Calculated properties

crystal, space group, case, measured, functional, average volume per atom [A^3/atom]
rhombohedral SnGeSi2, "R32, rhombohedral", spin-unpolarized, -, DFT (r2SCAN), 25
CuCrTiO4, Cm, -, -, r2SCAN+U, 11
rhombohedral MnTi6C6N, "R-3, rhombohedral", -, -, DFT (r2SCAN), 10
monoclinic ZnGeSb2, "P21/m, monoclinic", -, -, r2SCAN+rVV10, 28
rhombohedral InRbSiO4, "R-3, rhombohedral", -, -, r2SCANh, 18
monoclinic Al2BeGe2As4, "C2, monoclinic", -, -, r2SCAN+rVV10, 21
hexagonal HgThMoSe6 (mercury thorium molybdenum selenide), "P-62c, hexagonal", -, -, r2SCAN+rVV10, 22
ZnGeC, R-3m, -, -, DFT (r2SCAN), 15
Cd5SeS4, R3m, -, -, r2SCAN+rVV10, 26
tetragonal AgAlO2 (silver aluminum oxide), "I-42d, tetragonal", -, AgAlO2 (P63/mmc): volume = 11.09 Å³/atom (diffraction), DFT (r2SCAN), 13
cubic double perovskite AlSr2SbO6, -, -, -, r2SCAN+rVV10, 12
Ga5TiO4, P-1, -, -, DFT (r2SCAN), 13